Simulation summary

formula & space group & method & remark & result & experimental value \\
\hline
Cs2LiScI6 & P-3m1 & r²SCAN+rVV10 & - & energy separation ΔE to the next valence band 0.12 eV & - \\
SiS2-type beryllium diiodide & - & r²SCAN+rVV10 shifted to the HSE06 gap & - & long-wavelength refractive index 1.99; optical permittivity ε_opt 3.95; n at 589 nm 2.04; Δn(λ → ∞) 0.072; birefringence Δn at 589 nm 0.079; Abbe coefficient 28 & refractive index = 1.952 (orthorhombic, at 589 nm, least principal value) \\
MgFe4Rh5 & P4/mmm & r2SCAN meta-GGA & - & resistivity × MFP, worst axis 43.0 ×10⁻¹⁶ Ω m²; spin polarization of the current 66 % & - \\
RhPd2In4 & I4/mmm & r2SCAN meta-GGA & - & Vzz at the Rh nucleus 1.65 ×10²¹ V/m²; asymmetry parameter of the electric field gradient at Rh 0.00; Vzz at the Pd nucleus -2.64 ×10²¹ V/m²; asymmetry parameter of the electric field gradient at Pd 0.66; modulus of the palladium nuclear quadrupole coupling e²Qq/h 42.2 MHz; highest NQR transition frequency for Pd 11.8 MHz & - \\
TlCeCr2O8 & C2/m & r²SCAN+U & - & Tl 6s electron count per atom (filled states) 1.9; DOS-weighted average of E − E_VBM over occupied Tl 6s states -4.26 eV; Tl 6p electron count per atom (filled states) 0.4; DOS-weighted average of E − E_VBM over occupied Tl 6p states -5.18 eV; Ce 5d electron count per atom (filled states) 1.0; DOS-weighted average of E − E_VBM over occupied Ce 5d states -5.37 eV & - \\
YAg2F6 & C2/m & r2SCAN meta-GGA & elastically unstable & 11 component of the elastic stiffness tensor in Voigt notation 136 GPa; 12 component of the elastic stiffness tensor in Voigt notation 40.0 GPa; 13 component of the elastic stiffness tensor in Voigt notation 63.5 GPa; 22 component of the elastic stiffness tensor in Voigt notation 80.2 GPa; 23 component of the elastic stiffness tensor in Voigt notation 46.5 GPa; 33 component of the elastic stiffness tensor in Voigt notation 107 GPa & - \\
Ba7Ta3O15 & P1 & HSE06 hybrid DFT & - & calculated smallest direct band-gap energy Eg,dir 2.12 eV; calculated electronic band gap Eg with SOC included 2.07 eV & - \\
C13H15ClO7 & P1 & r²SCAN+rVV10 & - & average volume per atom 8.9 Å³ per atom & volume = 9.43 Å³/atom (293 K, diffraction) \\
LiPd2In & I4/mmm & r2SCAN meta-GGA & - & interband ε2 averaged over 800–2500 nm 23 & - \\
Pa2Se4Cl & Ima2 & HSE06 hybrid DFT & - & largest magnitude of the magnetisation integrated over one Pa-centred atomic sphere 0.90 Bohr magnetons & - \\
FeCo4 & I4/m & r2SCAN meta-GGA & - & NN Co–Co separation 2.43 Å; NN Fe–Co separation 2.43 Å & - \\
FrTlI2 & R-3m & r²SCAN+rVV10 shifted to the HSE06 gap & - & long-wavelength refractive index 1.99; optical permittivity ε_opt 3.95; n at 589 nm 2.07; Δn(λ → ∞) 0.027; birefringence Δn at 589 nm 0.036; Abbe coefficient 17 & - \\